Computed values

compound	symmetry	case	method	remark	result	measured
Ga2S3	I41md	-2% uniaxial strain along [001]	PET-OMat-S+D3(BJ) (machine-learned potential)	-	mean atomic volume 24 A^3/atom	unstrained Ga2S3 (Cc): volume = 21.34 Å³/atom (294 K, diffraction)
Ba2Au2AsSb	P-6m2	-	rev-vdW-DF2	-	calculated energy gap 0.0 eV	-
La2VNiO6	R-3	(0001)-plane biaxial strain: +1%, cell clamped out of plane	HSE06 hybrid DFT	not the ground state	calculated energy gap 2.8 eV	-
Mg2SnO4	C2/m	under uniaxial strain of -0.75% in the [100] direction	DFT (PBEsol)	-	mean atomic volume 11 A^3/atom	-